Simulation summary

According to HISS, Cu2CdSiSeTe3 [Cm] (uniaxially strained by -1% along [100]) has a calculated band-gap energy of 1.7 eV.
At the PET-OMAD-S (machine-learned potential) level, NaCl-type SnSe (uniaxially strained by -1.2% along [110]) shows an E_strained − E_unstrained of 0.401 meV/atom and an axial stress under uniaxial loading (tensile positive) of -0.415 GPa.
At the HSE level, NiCu3In2 [P-3m1] shows a formation enthalpy of -0.1 eV per atom.
At the SevenNet-0+D3(BJ) (machine-learned potential) level, CaC4S4 [I41/amd] shows an atomic volume of 22 A^3/atom.
According to HSE, PdAl4Si [P4/mmm] has a bulk modulus K of 102 GPa.
At the HSE06+D3(BJ) level, LaSc2Br3At6 [Cm] (remark: without LO-TO splitting) shows a maximum zone-center phonon frequency (no LO-TO splitting) of 247 cm^-1.
In experiments on HfSiO4 (I41/amd), the thermal conductivity is 11 W/(m K) (polycrystal, 295 K) and the thermal conductivity is 13.3 W/(m K) (polycrystal, 97.6% dense, 303 K, laser flash and hot disk). At the r²SCAN level, HfSiO4 [P-421m] (remark: doubtful: two programs disagree under PBEsol) shows a lattice thermal conductivity at 300 K, averaged over x, y and z of 5.866 W/m-K, a phonon thermal conductivity perpendicular to the c-axis at 300 K of 5.968 W/m-K, a lattice thermal conductivity κL along c at 300 K of 5.661 W/m-K and a mean κ_lat of the monoisotopic crystal at T = 300 K of 5.880 W/m-K.
According to rVV10, Hf3TeSe5 [P31m] has a bulk modulus K of 33 GPa.
At the r²SCAN+rVV10+SOC level, CaPdAl6 [P4/mmm] shows a formation enthalpy of -0.4 eV per atom.
At the DFT-LDA level, ordered SrScIn0.75Ga0.25 [I4mm] (uniaxially strained by -1% along [110]) shows a D(E) averaged from about 0.4 eV below to about 0.4 eV above EF of 0.815 states/eV per atom.
At the DFT-LDA level, TiIn3 [I4/mmm] shows a bulk modulus K of 92 GPa.
At the HSE level, MoTi5N6 [P4/mmm] shows a D(E) averaged from about 0.4 eV below to about 0.4 eV above EF of 0.373 states/eV per atom.